Q: What does HSE06 give for Ag5HF4 (space group R-3m)?
A: The calculated band gap is 0.00 eV.

Q: What does HISS give for Pt4NiAl2Ru3 (space group Amm2) (in the unit cell of Pt4NiAl2Co3)?
A: The density of states within about 0.2 eV of the Fermi level is 0.558 states/eV per atom.

Task: estimate the G0W0+BSE result for Li2TiF6 (space group P42/mnm).
Answer: binding energy of the lowest direct exciton 3.179 eV, energy of the lowest bright exciton 7.097 eV and refractive index at 589 nm with excitons 1.515

Task: estimate the HSE06@PBE result for IrTe6Br3 (space group R-3c) (uniaxially strained by +0.75% along [0001]).
Answer: calculated smallest direct gap 1.726 eV

Q: What does r2SCAN give for CuNbO3 (space group C2/m) (uniaxially strained by +1% along [001])?
A: The energy relative to the unstrained cell is 0.206 meV/atom and the uniaxial stress, positive in tension is 0.802 GPa.

Task: estimate the SevenNet-l3i5 (machine-learned potential) result for MnFeSn (space group Pnma).
Answer: energy of formation 0.08 eV per atom

Task: estimate the BEEF-vdW result for ZrMoNi2Ge4 (space group P4mm).
Answer: net moment 0.05 μB per atom

Task: estimate the PET-OMat-S (machine-learned potential) result for NbAlMo6 (space group P4/mmm).
Answer: volume 15.9 Å³ per atom

Q: What does LDA give for LaTaO4 (space group Cmc21)?
A: The calculated smallest direct gap is 3.367 eV.

Task: estimate the r2SCAN result for Ni12AlP3 (space group P4/mmm) ((100) biaxial strain, ε = -1.6%).
Answer: lattice constant c 13.67 Å, density 8.296 g/cm³, mean distance to the nearest neighbour 2.382 Å, shortest distance from Ni to its first shell of neighbours 2.322 Å, longest distance from Ni to its first shell of neighbours 2.530 Å and strain normal to the (100) plane 1.731 %

Task: estimate the HSE06 result for MgIn2Se2Te2 (space group C2).
Answer: mean electron mass 0.18 electron masses

Q: What does PET-OMat-S (machine-learned potential) give for CoPtRu2Si5 (space group P3m1)?
A: The shear modulus (Hill average) is 27.92 GPa, the Young's modulus (Hill average) is 79.37 GPa, the elastic constant C11 is 198.2 GPa, the elastic constant C12 is 170.6 GPa, the elastic constant C13 is 138.3 GPa and the elastic constant C33 is 224.6 GPa.

Task: estimate the PBEsol+D3(BJ) result for ordered Cd0.25Hg0.75S (space group R3m) ([1-100] axis strained by +2.4%, remaining dimensions unchanged).
Answer: energy relative to the unstrained cell 3.971 meV/atom and uniaxial stress, positive in tension 2.146 GPa

Task: estimate the OFR2 result for Sc5Ag4Tl (space group P4/mmm).
Answer: volume 20.1 Å³ per atom

Q: What does rVV10 give for NiOF3 (space group C2/m)?
A: The volume is 12.2 Å³ per atom.

Task: estimate the PBEsol result for CoRu2Sb (space group Fm-3m) ((111) biaxial strain, ε = +2%).
Answer: orbital moment of the most magnetic element 0.150 μB, energy relative to the unstrained cell 13.36 meV/atom and mean in-plane stress, positive in tension 7.564 GPa

Q: What does SevenNet-0+D3(BJ) (machine-learned potential) give for Hf4ZrS5Se5 (space group P3m1)?
A: The lowest optical phonon at the zone centre (negative if imaginary) is 14.53 cm⁻¹.

Task: estimate the HSE06 result for Au3Cu (space group P63/mmc).
Answer: bulk modulus 142 GPa

Q: What does MS-PBEl give for Pd3NiAu2 (space group P4/mmm) (ferromagnetic order)?
A: The net moment is 0.26 μB per atom.

Task: estimate the PBEsol result for Fe7Ge (space group I4/mmm) (remark: doubtful: the cell is unstable against strain in DFT).
Answer: elastic constant C11 165.1 GPa, elastic constant C12 250.4 GPa, elastic constant C13 149.8 GPa, elastic constant C33 247.7 GPa and elastic constant C44 68.77 GPa

Q: What does r2SCAN give for YB2C2 (space group P4/mbm)?
A: The energy of formation is -0.59 eV per atom.

Task: estimate the LDA (VWN) result for K2ScRuO6 (space group Fm-3m).
Answer: density of states within about 0.2 eV of the Fermi level 0.350 states/eV per atom

Task: estimate the r2SCAN result for CoNiCu4Al4 (space group Cm) (uniaxially strained by +1% along [001]).
Answer: volume 13.0 Å³ per atom

Task: estimate the WC result for Na2CdPbO4 (space group P2/m) (remark: doubtful).
Answer: hole mass (harmonic mean over directions) 1.715 m_e

Q: What does r2SCAN give for LaCu3O4 (space group Pm-3n) (at 12 GPa)?
A: The volume is 11.1 Å³ per atom.

Task: estimate the r2SCAN result for Zr6SnPb (space group Pm-3).
Answer: energy of formation -0.32 eV per atom

Q: What does PBEsol give for HfNi2Si2 (space group I4/mmm) (uniaxially strained by +1.5% along [100])?
A: The volume is 13.3 Å³ per atom.

Task: estimate the WC result for Al5N3PAs (space group Imm2) (+1% biaxial strain in the (010) plane).
Answer: density of states within about 0.2 eV of the Fermi level 0.043 states/eV per atom

Q: What does PBEsol give for K3NaAg2SbBi (space group P1)?
A: The energy of formation is -0.32 eV per atom.

Q: What does HSE06 give for ScRhSnAl4 (space group P4/mmm) (in the unit cell of ScRhGaAl4)?
A: The bulk modulus is 135 GPa.

Task: estimate the PET-OMAD-S (machine-learned potential) result for Cs2Cd2SbBi (space group P4mm).
Answer: shear modulus (Hill average) 10.37 GPa, Young's modulus (Hill average) 25.96 GPa, elastic constant C11 36.49 GPa, elastic constant C12 6.91 GPa, elastic constant C13 11.83 GPa and elastic constant C33 24.20 GPa

Task: estimate the vdW-DF3-opt2 result for SrNbNO2 (space group P4mm).
Answer: calculated smallest direct gap 1.400 eV
Measurements on SrNbNO2 (perovskite, I4/mcm) find a band gap of 1.8 eV (powder, UV-vis diffuse reflectance spectroscopy).